Calculated properties

* bcc V: DFT-PBE bulk elastic modulus 182 GPa; vs experiment: bulk modulus 158 GPa
* Cr₃Si₄As₂ [C222, #21]: PET-OMat-S (machine-learned potential) bulk elastic modulus 166 GPa
* LiRuCd₂ [Fm3̄m, #225], fixed LiRuIn₂ cell: DFT-PBE bulk elastic modulus 82 GPa
* CoRu2Cu [P-6m2]: PET-OMat-S (machine-learned potential) bulk elastic modulus 212 GPa
* Ga3NAs2 [P3m1]: PET-MAD-S 1.6 (machine-learned potential) bulk elastic modulus 85 GPa
* K₂S₃ [Pnma, #62]: DFT (LDA) bulk elastic modulus 25 GPa
* Ga2PAs [Pmn21]: PET-OMat-S+D3(BJ) (machine-learned potential) bulk elastic modulus 74 GPa
* HfTi₂NiSi₄ [Pm, #6]: PET-OMat-S (machine-learned potential) bulk elastic modulus 135 GPa
* ordered AlAs₀.₅Sb₀.₅ [P4̄m2, #115], fixed Ga₂AsSb cell: PBE+D3 bulk elastic modulus 59 GPa
* VW₂N₃ [P6̄m2, #187]: SevenNet-0 (machine-learned potential) bulk elastic modulus 325 GPa
* tetragonal WSi2 [I4/mmm]: DFT-PBE bulk elastic modulus 219 GPa; vs experiment: bulk modulus 222 GPa
* β-Si₃N₄: PET-MAD-S 1.6 (machine-learned potential) bulk elastic modulus 237 GPa; vs experiment: bulk modulus 270 GPa (equation of state)
* ZnSiN₂ [P3m1, #156]: DFT-PBEsol bulk elastic modulus 185 GPa
* Ta3Nb [Fm-3m]: DFT-PBE bulk elastic modulus 197 GPa
* Ge₉Si₂C₅ [Pm, #6]: PET-MAD-S 1.6 (machine-learned potential) bulk elastic modulus 80 GPa
* Sb₆Al₂N₇P [Cm, #8]: PET-OMat-S (machine-learned potential) bulk elastic modulus 65 GPa
* CoCu [P6̄m2, #187]: SevenNet-l3i5 (machine-learned potential) bulk elastic modulus 199 GPa
* TiLi₂Al [Fm3̄m, #225]: PET-OMat-S (machine-learned potential) bulk elastic modulus 53 GPa
* zinc-blende Si₀.₅Ge₀.₅ [F4̄3m, #216]: GFN1-xTB (tight binding) bulk elastic modulus 76 GPa
* rutile VO₂: r²SCAN+D3(BJ)-ATM bulk elastic modulus 243 GPa; vs experiment: VO2 (monoclinic M1, P21/c): bulk modulus 194 GPa (single crystal, 300 K, single-crystal XRD equation of state)
* Zn₄ZrP₂Sb₂ [P4/mmm, #123]: MACE-MPA-0 (machine-learned potential) bulk elastic modulus 72 GPa
* ordered Mg₀.₅Zn₀.₅O [Pmc2₁, #26]: DFT-PBE bulk elastic modulus 121 GPa
* NbVC [P3m1, #156]: PET-OMat-S (machine-learned potential) bulk elastic modulus 207 GPa
* Na3H6NbO7 [R3]: MACE-MPA-0 (machine-learned potential) bulk elastic modulus 38 GPa